GaWO4F in P4/nmm was studied in HSE06, where its formation enthalpy equals -2.2 eV atom⁻¹.

Within PBEsol, Hf3ZrCN3 in Pmm2 is found to have an intrinsic resistivity at 300 K of 13 uOhm cm.

potassium azide (KN3) in R-3m was studied in r²SCAN, where its harmonic mean of the directional hole effective masses equals 2.338 mₑ.

Within HSE06, PbSnSi2CGe3 in Cm is found to have a volume of 22 Å3/atom.

Measurements on LaOBr (P4/nmm) at ambient pressure find a volume of 21.07 Å³/atom (diffraction). lanthanum oxybromide (LaOBr) in P4/nmm (at p = 0.5 GPa) was studied in LDA+SOC, where its volume equals 20 Å3/atom.

Zn2Mg6N in P4/mmm was studied in r²SCAN, where its D_calc equals 3.103 g cm⁻³, its avg. NN distance rNN equals 2.467 Å, its lattice constant a equals 4.254 Å, its c equals 8.591 Å and its average Mg-site bond length (first coordination sphere) equals 2.820 Å.

Zn3PtMg2 in R-3m was studied in r2SCAN+SOC, where its formation enthalpy equals -0.5 eV atom⁻¹.

In the lab, Sb2O3 (Pccn) shows a density of 5.76 g/cm³ (valentinite, 298 K) and a = 4.9, b = 12.449, c = 5.41 Å (diffraction, on the paper's own axes). valentinite (antimony trioxide) was studied in r²SCAN, where its D_calc equals 5.658 g cm⁻³, its avg. NN distance rNN equals 1.999 Å, its lattice constant a equals 5.027 Å, its c equals 5.438 Å and its average distance d_avg from Sb to the 5 nearest atoms equals 2.244 Å.